Computed values

With PBE, we obtain for rhombohedral Ga7Te10 in R32 (+2% isotropic strain within the (0001) plane) a hole eff. mass (directional harmonic avg.) of 2.437 m0, an energy difference ΔE with respect to the unstrained lattice of 2.128 meV atom⁻¹ and a half-trace of the in-plane stress tensor (compression negative) of 0.604 GPa. With MACE-MPA-0 (machine-learned potential), we obtain for tetragonal ErCoAuB2 in I-4m2 a min. optical phonon freq. at Γ (imag. as negative) of 95.87 cm-1. With rVV10, we obtain for trigonal SrSiP2 in P3m1 a mean Fermi speed of 1.948 10⁵ m/s. With PBEsol, we obtain for orthorhombic SrPbTi2O6 in Imm2 (at the lattice parameters of BaSrTi2O6) a calculated minimum direct band gap of 2.197 eV. Calculations on monoclinic Mg3CdHg2Te6 in Pm with PW91 yield a hole eff. mass (directional harmonic avg.) of 0.141 m0. Calculations on AgLiCl2 in R-3m (-1% uniaxial strain along [0001]) with PBE+D3 yield a volume of 19.2 Å³ per atom. With revPBE, we obtain for CaPbS2 in P4/mmm a hole eff. mass (directional harmonic avg.) of 0.148 m0. Calculations on α-BiB3O6 (ε_[001] = -1.6%, uniaxial) with PBEsol yield a min. optical phonon freq. at Γ (imag. as negative) of 129.5 cm-1, an average high-frequency dielectric constant of 3.535 and a polarization-averaged long-wavelength refractive index of 1.880. As measured, unstrained BiB3O6 (C2) has a refractive index of 1.917 (single crystal, at 1064 nm, greatest principal value, 298 K). As measured, unstrained BiB3O6 (monoclinic, C2) has an electronic permittivity of 3.3 (single crystal, along c, 300 K, polarized IR reflectivity). With PBEsol, we obtain for a two-dimensional structure of GeCrTe3 a length of lattice vector a of 6.774 angstrom, a ⟨d_NN⟩ of 2.582 angstrom and a thickness excluding van der Waals radii of 3.402 angstrom. Calculations on orthorhombic HfZrTi2O8 in C222 (ε_[010] = -1.5%, uniaxial) with PET-MAD-S 1.6 (machine-learned potential) yield an energy difference ΔE with respect to the unstrained lattice of 1.187 meV atom⁻¹ and a uniaxial stress (tension positive) of -1.947 GPa. With PBE, we obtain for WS3 in P6/mmm a length of lattice vector a of 9.104 angstrom, a lattice constant c of 4.679 angstrom, a ρ of 4.154 g/cm^3, a ⟨d_NN⟩ of 2.345 angstrom and a shortest interatomic distance involving W of 2.339 angstrom. Calculations on cubic NbWCo4 in F-43m with PBEsol (remark: doubtful) yield a magnetization M of 0.00 μB per atom. With PET-OMat-S (machine-learned potential), we obtain for L10 NiCu in P4/mmm an E_form of 0.04 eV atom⁻¹. Calculations on rutile IrO2 (ε_[110] = -1%, uniaxial) with PET-OMat-S (machine-learned potential) yield a min. optical phonon freq. at Γ (imag. as negative) of 166.8 cm-1. With PET-MAD-S 1.6 (machine-learned potential), we obtain for BaSrCl4 in P4/mmm a min. optical phonon freq. at Γ (imag. as negative) of 73.01 cm-1. With PBEsol, we obtain for In3GaTe2Se2 in C2 (+0.75% biaxial strain in the (010) plane) an energy difference ΔE with respect to the unstrained lattice of 0.540 meV atom⁻¹ and a half-trace of the in-plane stress tensor (compression negative) of 0.446 GPa.